Task: estimate the DFT-LDA result for SnZnSe2 [#160] (remark: doubtful: it includes the strain energy of another functional's geometry).
Answer: ΔHf -0.38 eV/atom

Q: What does PET-OMAD-S (machine-learned potential) give for InO (indium monoxide) [#139] (remark: without LO-TO splitting)?
A: The highest phonon wavenumber at q = 0 (without LO–TO splitting) is 504 1/cm.

Q: What does HSE06 hybrid DFT give for Cs2K2Mg4SbAs3 [I4mm] (-1.5% biaxial strain in the (001) plane)?
A: The calculated smallest direct gap is 1.630 eV, the energy relative to the unstrained structure is 2.361 meV atom⁻¹ and the direction-averaged in-plane stress σip (positive for tension) is -0.827 GPa.

Q: What does r2SCAN+rVV10 give for Ni2CuSn [#139]?
A: The D(E) averaged from about 0.2 eV below to about 0.2 eV above EF is 0.535 states/eV per atom and the average electron speed at the Fermi level is 5.403 10⁵ m/s.

Task: estimate the HSE06 hybrid DFT result for TiNb2VN4 [Pmm2].
Answer: calculated band gap 0.00 eV

Q: What does DFT-LDA give for Cs3AgBr4 [#221]?
A: The bulk modulus K is 20 GPa.

Q: What does r2SCAN+D3(BJ)-ATM give for AgCuHgSiSe4 [I-4]?
A: The ΔHf is -0.32 eV/atom.

Task: estimate the rVV10 result for VAsO5 (vanadyl arsenate) [#129] (remark: without LO-TO splitting).
Answer: highest phonon wavenumber at q = 0 (without LO–TO splitting) 968 1/cm

Q: What does r2SCAN meta-GGA give for K2TlInBr4 [#10]?
A: The atomic volume is 36.7 Å3/atom.

Task: estimate the DFT-LDA result for ScBiSe2Cl2 [#8] (remark: doubtful: it includes the strain energy of another functional's geometry).
Answer: mixing enthalpy with respect to P63mc BiSeCl and P63mc ScSeCl -14.10 meV atom⁻¹

Task: estimate the HSE06 hybrid DFT result for Y3GaSe2 [#71] (remark: without LO-TO splitting).
Answer: highest phonon wavenumber at q = 0 (without LO–TO splitting) 210 1/cm

Task: estimate the PET-MAD-S 1.6 (machine-learned potential) result for Ga2AlB3N2As4 [#8].
Answer: frequency of the lowest Γ-point optical mode (negative values denote imaginary frequencies) 69.52 1/cm

Q: What does DFT-LDA give for NaCdP [P4/nmm]?
A: The bulk modulus K is 47 GPa.

Q: What does PET-OMat-S+D3(BJ) (machine-learned potential) give for GaAs (gallium(III) arsenide) ([111] axis strained uniaxially by +3.6%) (remark: without LO-TO splitting)?
A: The highest phonon wavenumber at q = 0 (without LO–TO splitting) is 259 1/cm.
As measured, unstrained GaAs (F-43m) has a highest zone-centre phonon of 267.5 cm⁻¹ (zone-centre TO phonon).

Q: What does r2SCAN meta-GGA give for In2SbGaAlAs5 [#8] (uniaxially strained by +4.5% along [001], zero transverse strain)?
A: The energy relative to the unstrained structure is 14.60 meV atom⁻¹ and the uniaxial stress (+ tensile, − compressive) is 3.813 GPa.

Task: estimate the HSE12s result for LaScO3 (lanthanum scandate) [#11].
Answer: calculated band gap 5.51 eV
As measured, LaScO3 (Pnma) has a band gap of 6.0 eV (onset of optical conductivity).

Q: What does rVV10 give for GeClBr [#62] (in the GeClI lattice)?
A: The frequency of the lowest Γ-point optical mode (negative values denote imaginary frequencies) is 15.18 1/cm.

Q: What does GGA-PBEsol give for AlScZr2 [#25]?
A: The bulk modulus K is 86 GPa.

Task: estimate the GGA-PBEsol result for CaCO3 (calcium carbonate) [#44].
Answer: atomic volume 11.7 Å3/atom
In the lab, CaCO3 (R-3c) shows a volume of 12.20 Å³/atom (diffraction).

Task: estimate the BLYP result for IrAuCu2 [#160].
Answer: D(E) averaged from about 0.2 eV below to about 0.2 eV above EF 0.717 states/eV per atom and average electron speed at the Fermi level 4.144 10⁵ m/s

Task: estimate the DFT-LDA result for Ca2ZrGeN4 [P2/m] (at 4 GPa).
Answer: calculated smallest direct gap 0.614 eV

Task: estimate the PBEsol+DMFT result for Ti2W [#139].
Answer: largest persistent d-electron local moment in the paramagnet 0.210 μ_B, largest instantaneous d-shell magnetic moment 1.631 μ_B and mass enhancement m*/m 1.155

Q: What does DFT-LDA give for SrRu2As2 [I4/mmm]?
A: The D(E) averaged from about 0.2 eV below to about 0.2 eV above EF is 0.323 states/eV per atom.

Q: What does GGA-PBEsol give for Ag8Al [#139]?
A: The ΔHf is -0.05 eV/atom.